First-principles data

EAM (force field) predicts that TiAgAl3 [P3m1] has a volume of 19.9 Å3/atom.

r2SCAN predicts that monoclinic SiO2 [C2/m, #12] has a volume of 8.2 Å3/atom. Experimentally, SiO2 (P3221) has a volume of 12.56 Å³/atom (298 K, diffraction).

SevenNet-l3i5 (machine-learned potential) predicts that trigonal TaCr3Al2C2 [P3m1, #156] has a volume of 12.1 Å3/atom.

r2SCAN predicts that trigonal Pt2In3 [P-3m1, #164] (-3% uniaxial strain along [0001]) has a volume of 20.0 Å3/atom.

PET-OMat-S (machine-learned potential) gives Au4MnNiGe2S8 [Amm2] a volume of 21.2 Å3/atom.

PBEsol gives triclinic Sc2InGa2N5 [P-1, #2] (P-1 order with 56% unlike pairs) a volume of 10.8 Å3/atom.

r2SCAN gives monoclinic Ni3Ag7 [C2/m, #12] a volume of 15.2 Å3/atom.

BEEF-vdW predicts that tetragonal NaClF [I4/mmm, #139] has a volume of 18.6 Å3/atom.